We ran r2SCAN+rVV10 on α-anhydrous beryllium sulfate and found that its ΔE$_f$ is -2.0 eV atom⁻¹. As measured, it has a formation enthalpy of -288.05 kcal/mol (α, 298 K).

We ran r2SCAN on the (2-1-12) surface of Sc12C5S7 (P-31m) and found that its surface energy per unit area is 1.4 J/m².

We ran r2SCAN on lead hafnium oxide (PbHfO$_3$) (I4/m) and found that its calculated E$_{gap}$ is 2.8 eV. In the lab, PbHfO3 (perovskite, Pbam) shows a band gap of 3.4 eV (optical measurement).

We ran r2SCAN on CaPtSi (P2$_1$3) and found that its ΔE$_f$ is -1.1 eV atom⁻¹.